Crystal, Symmetry, Theory, Result, measured
monoclinic Al3LaTe6, P2/c, r2SCAN+rVV10, enthalpy of formation -0.86 eV per atom, -
211 MAX phase AlNb2C, -, r2SCAN, bulk modulus B0 186 GPa, bulk modulus = 209 GPa (diamond-anvil cell X-ray diffraction)